ordered In0.5Al0.5N [Pmc21] by HSE06@PBE → calculated direct gap E_g,dir 2.310 eV; vs experiment: In0.5Al0.5N (alloy, wurtzite, P63mc): optical gap 2.56 eV (film, sputtered on sapphire, degenerate n-type 10^20-10^21 cm-3, Burstein-Moss shifted)
MnP-type NiGe by DFT-PBEsol → mass density 8.331 g/cm³, mean nearest-neighbor separation 2.322 Å, unit cell dimension a 5.316 Å, lattice parameter b 3.436 Å, cell length c 5.733 Å, avg. NN distance at the Ni site (6 neighbors) 2.405 Å; vs experiment: a = 5.4, b = 3.45, c = 5.85 Å (powder, X-ray diffraction, on the paper's own axes)
Ba2InTaO6 [P4/mmm], -0.5% biaxial strain in the (110) plane by DFT-PBEsol (remark: doubtful) → orientationally averaged effective hole mass (harmonic average) 0.618 m₀
marcasite-type RuP2 [Pnnm], +1% uniaxial strain along [100] by DFT-r2SCAN → lowest q = 0 optical phonon frequency ν_opt (minus sign if imaginary) 195.6 1/cm
Lu2SSe2 [P-6m2] by HSE06@PBE → calculated direct gap E_g,dir 2.546 eV
Li7Pb2 intermetallic [Cmmm] by DFT-r2SCAN → average volume per atom 18.5 Å³/atom; vs experiment: Li7Pb2 (P-3m1): volume 18.66 Å³/atom (diffraction)
rhombohedral LaGaO3, started as R3c by DFT-HSE06 → calculated band gap E_g 5.12 eV; vs experiment: LaGaO3 (Pnma): band gap 4.4 eV
Sr2ZrPbO6 (strontium zirconium lead oxide) [P4/mmm] by DFT-PBEsol → unit cell dimension a 4.185 Å, cell length c 8.322 Å, mass density 6.490 g/cm³, mean nearest-neighbor separation 2.246 Å
Mg4HfSiO8 [C2/m] by DFT-PBE → average volume per atom 11.0 Å³/atom
Sc2InN3 (scandium indium nitride) [Immm] by PET-OMat-S (machine-learned potential) → E_form -1.19 eV per atom
ZnSnO3 [R32], -2% biaxial strain in the (0001) plane by rigid-ion Morse (force field) → average volume per atom 10.9 Å³/atom
LaRhGe3 (lanthanum rhodium germanide) [I4mm], -1% biaxial strain in the (001) plane by DFT-PBE → electronic DOS in a window of about ±0.2 eV centered on the Fermi energy 0.322 states/eV per atom, total energy per atom referenced to zero strain 2.108 meV/atom, average in-plane normal stress (+ tensile, − compressive) -1.675 GPa
BaTiF6 (barium titanium fluoride) [R-3] by DFT-PBEsol (remark: doubtful) → m_e* 5.68 m₀
CaZnO2 (calcium zinc oxide) [R-3m] by DFT (LDA) → m_e* 0.32 m₀
BiFeO3 (bismuth iron oxide) [P4mm], at 3 GPa by DFT (LDA) → total magnetic moment per atom 0.00 Bohr magnetons per atom; vs experiment: BiFeO3 (perovskite): saturation moment per atom 0.01 μB (in a saturating field, 5 K, weak ferromagnetism of canted antiferromagnet, epitaxial film, SQUID magnetometry)
WRuO4 [P-6m2] by PBE+D3(BJ) → average volume per atom 11.6 Å³/atom
orthorhombic CaCl2 [Pnnm], -1.2% biaxial strain in the (010) plane by DFT-PBE → unit cell dimension a 6.324 Å, cell length c 4.146 Å; vs experiment: CaCl2 (Pnnm): a = 6.24, c = 4.2 Å (on the paper's own axes)
HfPtSn intermetallic [F-43m] by DFT-r2SCAN → orientationally averaged effective hole mass (harmonic average) 0.379 m₀
Y2CoSi2 [C2/m] by DFT-PBE → unit cell dimension a 10.46 Å, lattice parameter b 4.128 Å, cell length c 9.999 Å, conventional-cell β 119.1 °
Sb2OTe2, sheet by PBE+D3(BJ) → EA 3.73 eV
InAl7N8 [P3m1], on the lattice of GaAl7N8 by LAK → orientationally averaged effective hole mass (harmonic average) 0.906 m₀
Co3Cu3Sn2 intermetallic [Amm2], -4.5% biaxial strain in the (001) plane by DFT-PBEsol → longest Sn bond length in the first coordination shell 2.801 Å, ε_⊥ (normal to the (001) plane) 6.250 %
ordered AlSb0.8As0.2 [I-4] by DFT-PBE → E_form -0.22 eV per atom
Ta3Nb3V2N8 [P3m1], -3% uniaxial strain along [11-20] by MACE-MPA-0 (machine-learned potential) → total energy per atom referenced to zero strain 13.80 meV/atom, longitudinal stress in uniaxial tension (+) or compression (−) -14.45 GPa
CsAgMoS4 (cesium silver molybdenum sulfide) [F-43m] by DFT-PBEsol → average volume per atom 42.6 Å³/atom
ZrNbH4 (zirconium niobium hydride) [R-3m] by DFT-PBEsol → E_form -0.49 eV per atom
Bi3SbTe6 [C2/m] by PBE+D3(BJ) → average volume per atom 33.1 Å³/atom
ZrSiC2 [R3m], at 2.5 GPa by DFT-PBEsol → m_e* 0.73 m₀
CaCl2-type PtO2, -2.4% biaxial strain in the (001) plane by HSE06@PBE → calculated band gap E_g 1.75 eV; vs experiment: PtO2 (P-3m1): band gap 1.3 eV (film, optical)
Sn2PbSi (tin lead silicide) [P-4m2] by DFT-PBEsol → lowest q = 0 optical phonon frequency ν_opt (minus sign if imaginary) 31.08 1/cm
ordered Ge0.2Si0.8C [P3m1], -0.5% biaxial strain in the (0001) plane by GFN1-xTB (tight binding) → average volume per atom 11.4 Å³/atom
SrAl2ZrO6 [R32] by MACE-MPA-0+D3(BJ) (machine-learned potential) (remark: without LO-TO splitting) → top zone-centre optical mode 789 1/cm